{"formula": "BaSr4O5", "sg": "R-3m", "case": "(10-110) surface", "xc": "HSE06, as a correction to r2SCAN+rVV10", "ionization energy I from DFT-HSE06 [eV]": 4.49, "E_vac − E_CBM (HSE06, most stable face) [eV]": 0.29}
{"formula": "VPrO4 (310) surface", "sg": "I4_1/amd", "xc": "r²SCAN", "γ_surf [J/m^2]": 0.74}
{"formula": "Ge3SeS2", "sg": "P3m1", "xc": "rev-vdW-DF2", "total magnetic moment per atom [μ_B/atom]": 0.00}
{"formula": "MoSc2", "sg": "Cmcm", "xc": "r²SCAN", "bulk modulus K [GPa]": 72}
{"formula": "Ti8O13 (11-23) surface", "sg": "R-3", "xc": "r2SCAN+U", "E_ads(H) on an anion [eV]": 0.07}
{"formula": "Ga5Co2La (103) surface", "sg": "Immm", "xc": "r²SCAN", "WF [eV]": 4.17}
{"formula": "Zr4GaN3 (10-10) surface", "sg": "P6_3/mmc", "xc": "PBEsol", "WF [eV]": 3.16}
{"formula": "spinel Al2CdO4", "sg": "Fd-3m", "xc": "r2SCAN+rVV10", "ΔEf [eV atom⁻¹]": -2.75, "measured": "formation enthalpy = -1917 kJ/mol (298 K, Kubaschewski's thermochemical tables)"}
{"formula": "ZnMg11Sc", "sg": "C2/m", "xc": "r²SCAN", "V/N [A^3/atom]": 22.1}
{"formula": "SnPt3K2Se6", "sg": "R-3m", "xc": "r2SCAN+rVV10", "ρ_calc [g/cm³]": 6.78, "E_hull (compound itself excluded from the hull) [meV/atom]": 26, "cohesive energy (E_coh) [eV atom⁻¹]": 4.06}
{"formula": "VCo4Be3", "sg": "P4/mmm", "xc": "r²SCAN", "shear modulus G [GPa]": 142, "Young's modulus [GPa]": 354}
{"formula": "AlZnAsS (01-18) surface", "sg": "R3m", "xc": "r²SCAN", "γ_surf [J/m^2]": 0.71}
{"formula": "MnTa8Tm7C16", "sg": "P-1", "xc": "r²SCAN", "ρ_calc [g/cm³]": 11.96, "E_hull (compound itself excluded from the hull) [meV/atom]": 46, "DOS at EF [per eV per atom]": 0.14}
{"formula": "Sc5BS4", "sg": "I4/m", "xc": "r²SCAN", "bulk modulus K [GPa]": 102}
{"formula": "ZnCdMg2S4 (100) surface", "sg": "Pmn2_1", "xc": "r2SCAN+rVV10", "γ_surf [J/m^2]": 0.67}
{"formula": "ScSbS3", "sg": "P21/m", "xc": "optB86b-vdW", "energy barrier for interlayer sliding [meV Å⁻²]": 1.59, "energy barrier for interlayer sliding at the more resistant gap if two exist [meV Å⁻²]": 1.59}
{"formula": "In3AsSe6", "sg": "P-1", "xc": "DD-r2SCANH with spin-orbit coupling", "offset of the lowest direct gap above the band gap computed with DD-r²SCANH [eV]": 0.51}
{"formula": "beta-Mg2P2O7", "xc": "r2SCAN+rVV10", "ΔEf [eV atom⁻¹]": -2.81}
{"formula": "PbNiF4", "sg": "P21/c", "case": "neutral Ni vacancy, Ni-rich", "xc": "r²SCAN", "formation enthalpy [eV]": 3.78}
{"formula": "Cu2Ga2Te3Se", "sg": "C2", "xc": "HSE06", "calculated bandgap [eV]": 1.32}
{"formula": "BaBiO5N (131) surface", "sg": "Cm", "xc": "r2SCAN+rVV10", "γ_surf [J/m^2]": 0.52}
{"formula": "CeCoAl", "sg": "C2/m", "case": "(100) surface, no spin", "xc": "r²SCAN", "WF [eV]": 3.74}
{"formula": "TaSb7F40", "sg": "P-1", "xc": "rev-vdW-DF2", "ρ_calc [g/cm³]": 4.21, "E_hull (compound itself excluded from the hull) [meV/atom]": 11}
{"formula": "Al2Sr3As4", "sg": "C2/c", "xc": "r²SCAN", "shallow-donor binding energy in the hydrogenic effective-mass approximation [meV]": 55.5, "effective Bohr radius of a hydrogenic donor [Å]": 8.5, "effective static dielectric constant seen by a point charge": 15.4}
{"formula": "AlGe (101) surface", "sg": "Pbca", "xc": "r²SCAN", "γ_surf [J/m^2]": 0.76}
{"formula": "KAs4O6(N3)", "sg": "P6/mmm", "xc": "the study of doping limits (r2SCAN+rVV10, against HSE06's band edges)", "p-type pinning energy relative to the VBM [eV]": 2.55}
{"formula": "CuBa2F6", "sg": "Cmce", "xc": "r2SCAN+U+rVV10", "bulk modulus K [GPa]": 68}
{"formula": "sulvanite Cu3VS4", "sg": "P-43m", "case": "temperature: 300, doping: 20", "xc": "r²SCAN", "inertial (conductivity) effective mass at room temperature with 10²⁰ electrons/cm³ [mₑ]": 2.29, "n-type Nv*K* at room temperature and a carrier density of 10²⁰ cm⁻³": 2.5, "maximum n-type power factor at room temperature (τ = 10 fs) [μW/(cm K²)]": 14.9, "maximum n-type power factor along the best axis at room temperature (τ = 10 fs) [μW/(cm K²)]": 14.9, "n-type power factor anisotropy at room temperature (best-axis peak over worst-axis value at the same doping)": 1.0, "p-type conductivity mass at room temperature and a doping level of 10²⁰ cm⁻³ [mₑ]": 0.89}
{"formula": "Sn3AuBa (112) surface", "sg": "I4mm", "xc": "r²SCAN", "γ_surf [J/m^2]": 0.48}
{"formula": "geikielite (TiMgO3)", "case": "La substitutional on Ti (La_Ti)", "xc": "the study of a defect (r2SCAN, against HSE06's band edges, with one trapped carrier's self-interaction removed)", "defect formation enthalpy at mid-gap EF under the growth conditions most favourable to the defect [eV]": 2.78}
{"formula": "Rh5Pr2B4", "sg": "Fmmm", "xc": "r²SCAN", "bulk modulus K [GPa]": 191}
{"formula": "MoTa4As4 (120) surface", "sg": "I4/m", "xc": "PBEsol", "WF [eV]": 3.94}